BaAu2Sn (P63/mmc); r²SCAN+SOC; near-Fermi-level density of states (DOS, window half-width ≈ 0.4 eV): 0.454 states/eV per atom
HMgOF (#31); DFT (LDA); average volume per atom: 8.4 Å³ per atom [lab value: HMgOF (Pnma): volume = 9.10 Å³/atom (diffraction)]